{"compound": "AgAu3Ti2", "space_group": "P4mm", "method": "GGA-PBEsol", "c44 [GPa]": 78.64, "largest local magnetic moment (spin contribution) [μB]": 0.317, "unscreened plasma energy averaged over polarisation directions [eV]": 2.276, "Drude ħω_p (ab-plane component) [eV]": 2.517, "unscreened plasma frequency along c [eV]": 1.692, "mean ρ_0 × λ over crystal directions [10⁻¹⁶ Ω m²]": 25.17}
{"compound": "SnTlCsCl5Br", "space_group": "Imm2", "method": "SevenNet-0 (machine-learned potential)", "remark": "without LO-TO splitting", "highest-frequency Γ mode without LO–TO splitting [cm-1]": 271}
{"compound": "Na2AuH5", "space_group": "I4mm", "method": "GGA-PBEsol", "lowest zone-centre optic mode frequency (negative when imaginary) [cm-1]": 109.8, "orientationally averaged electronic relative permittivity ε_r,∞": 4.405, "mean long-wavelength refractive index": 2.099, "Δn (n_e − n_o)": 0.259}
{"compound": "Al7Cu", "space_group": "Fmmm", "method": "GGA-PBEsol", "calculated energy band gap [eV]": 0.00}
{"compound": "LuRu2RhB2", "space_group": "Cmmm", "method": "r²SCAN", "crystallographic density D_x [g/cm³]": 10.81, "mean nearest-neighbour (NN) spacing [Å]": 2.306, "unit-cell parameter a [Å]": 5.518, "unit-cell edge length b [Å]": 9.316, "c lattice constant [Å]": 2.998, "average Lu-site bond length (20 nearest neighbors) [Å]": 3.109}
{"compound": "rutile germanium(IV) oxide", "system": "shear strain of +4.5% between the [001] and [110] directions", "method": "HSE06", "calculated energy band gap [eV]": 3.80, "experimental value": "unstrained GeO2 (rutile, P42/mnm): band gap 4.68 eV (10 K, optical absorption)"}
{"compound": "Zr2N", "space_group": "P-3m1", "method": "HSE06", "lowest zone-centre optic mode frequency (negative when imaginary) [cm-1]": 160.7}
{"compound": "AuMnHf2", "space_group": "P4/mmm", "method": "GGA-PBEsol", "E_form [eV/atom]": -0.37}
{"compound": "CoMo", "space_group": "P4/mmm", "method": "HSE12s", "average volume per atom [Å3/atom]": 12.3}
{"compound": "NbFeSb", "space_group": "F-43m", "system": "-1% biaxial strain in the (001) plane", "method": "M11", "calculated E_g^dir [eV]": 7.002}
{"compound": "KIrS2", "space_group": "P-3m1", "method": "GGA-PBEsol", "total (electronic + ionic) dielectric constant": 10.6}
{"compound": "tungsten digermanide", "space_group": "I4/mmm", "method": "SOGGA11", "lowest zone-centre optic mode frequency (negative when imaginary) [cm-1]": 147.2}
{"compound": "Co2YSiAs", "space_group": "I4mm", "method": "r²SCAN", "crystallographic density D_x [g/cm³]": 6.826, "mean nearest-neighbour (NN) spacing [Å]": 2.426, "unit-cell parameter a [Å]": 3.960, "c lattice constant [Å]": 9.613, "average As-site bond length (5 nearest neighbors) [Å]": 2.364}
{"compound": "CdSrF4", "space_group": "I41/a", "method": "vdW-DF2", "electron effective mass [m₀]": 0.54}
{"compound": "Si3C", "space_group": "C2/m", "method": "HSE06", "electronic density of states near the Fermi level (within about 0.2 eV) [states/eV per atom]": 0.125}
{"compound": "Ca3MnCuO5", "space_group": "Imm2", "method": "r²SCAN", "E_form [eV/atom]": -2.47}
{"compound": "WYN3", "space_group": "Ama2", "method": "GGA-PBEsol", "E_form [eV/atom]": -1.07}
{"compound": "CaC2-type yttrium dicarbide", "system": "-2% isotropic strain within the (001) plane", "method": "PET-OMat-S (machine-learned potential)", "remark": "without LO-TO splitting", "highest-frequency Γ mode without LO–TO splitting [cm-1]": 1633}
{"compound": "SnGaAu2Sr", "space_group": "Imm2", "method": "r²SCAN", "unit-cell parameter a [Å]": 4.393, "unit-cell edge length b [Å]": 4.487, "c lattice constant [Å]": 11.74, "crystallographic density D_x [g/cm³]": 9.611, "mean nearest-neighbour (NN) spacing [Å]": 2.749}
{"compound": "Sr2PtAl", "space_group": "Amm2", "method": "GGA-PBEsol", "lowest zone-centre optic mode frequency (negative when imaginary) [cm-1]": 59.97, "total EPC strength λ": 0.275, "electron mean free path at room temperature [nm]": 8.151}
{"compound": "sodium metaborate", "space_group": "C2/c", "system": "at the lattice parameters of AgBO2", "method": "HSE06+BSE", "binding energy E_bind of the lowest momentum-direct exciton [eV]": 1.446, "index of refraction at 589 nm (excitons included)": 1.538, "experimental value": "unstrained NaBO2 (R-3c): refractive index 1.57 (at 589 nm, middle principal value)"}
{"compound": "In2K2As2O", "space_group": "C2/m", "method": "GGA-PBEsol", "Debye temperature Θ_D from the average sound velocity [K]": 222.9}
{"compound": "Ba2TiSnSe6", "space_group": "Fm-3m", "method": "GGA-PBEsol", "longitudinal sound velocity v_l (polycrystalline) [km/s]": 3.865, "polycrystalline shear wave velocity [km/s]": 1.975, "Debye temperature Θ_D from the average sound velocity [K]": 219.0}
{"compound": "AlB7N8", "space_group": "P3m1", "method": "GGA-PBEsol", "average volume per atom [Å3/atom]": 6.4}
{"compound": "wurtzite cadmium(II) selenide", "system": "under an applied pressure of 2 GPa", "method": "GGA-PBEsol", "lowest zone-centre optic mode frequency (negative when imaginary) [cm-1]": 24.66}
{"compound": "wolframite-type ScTaO4", "space_group": "P2/c", "system": "+2% uniaxial strain along [100], other dimensions held", "method": "optB88-vdW", "calculated E_g^dir [eV]": 4.034}
{"compound": "calcium monotelluride", "space_group": "P63/mmc", "method": "PET-OMat-S (machine-learned potential)", "average volume per atom [Å3/atom]": 33.2, "experimental value": "CaTe (Fm-3m): volume 31.93 Å³/atom (diffraction)"}
{"compound": "Ag2ZnPbTe4", "space_group": "I-42m", "method": "SevenNet-l3i5 (machine-learned potential)", "c44 [GPa]": 9.15, "isotropic Poisson ratio (VRH)": 0.396, "longitudinal sound velocity v_l (polycrystalline) [km/s]": 2.554, "polycrystalline shear wave velocity [km/s]": 1.059, "Debye temperature Θ_D from the average sound velocity [K]": 109.6}
{"compound": "SrAg", "space_group": "Pm-3m", "system": "on the lattice of SrMg", "method": "HSE06", "calculated energy band gap [eV]": 0.00}
{"compound": "tantalum(IV) fluoride", "space_group": "I4/mmm", "method": "LDA", "average volume per atom [Å3/atom]": 11.9}
{"compound": "VTi3C2As2", "space_group": "P3m1", "method": "r²SCAN", "crystallographic density D_x [g/cm³]": 5.949, "mean nearest-neighbour (NN) spacing [Å]": 2.246, "unit-cell parameter a [Å]": 3.177, "c lattice constant [Å]": 11.77, "avg. 1NN shell distance (As site) [Å]": 2.789}
{"compound": "CuPt5", "space_group": "P4/mmm", "method": "PET-OMat-S (machine-learned potential)", "average volume per atom [Å3/atom]": 15.0}